With DFT (LDA), we obtain for antifluorite Mg2Sn [Fm-3m, cubic] (remark: without LO-TO splitting) a maximum zone-center phonon frequency (no LO-TO splitting) of 221 1/cm. Experiment gives it a highest zone-centre phonon of 221 cm⁻¹ (antifluorite, ceramic, 300 K, Raman spectroscopy). With WC, we obtain for CaH4Rb2 [I4/mmm, tetragonal] (ε_biax = -2% in the (110) plane) a lowest optical phonon frequency at Γ (imaginary shown as negative) of 58.87 1/cm. With GW (G0W0@PBEsol), we obtain for AlGa4InP6 [R3, rhombohedral] (ε_biax = +2% in the (0001) plane) a theoretical bandgap energy of 1.69 eV. With DFT-PBE, we obtain for wurtzite MgTe (ε_biax = -1.5% in the (0001) plane) an average volume per atom of 33.8 Å3/atom. As measured, unstrained MgTe (P63mc) has a volume of 32.42 Å³/atom (diffraction).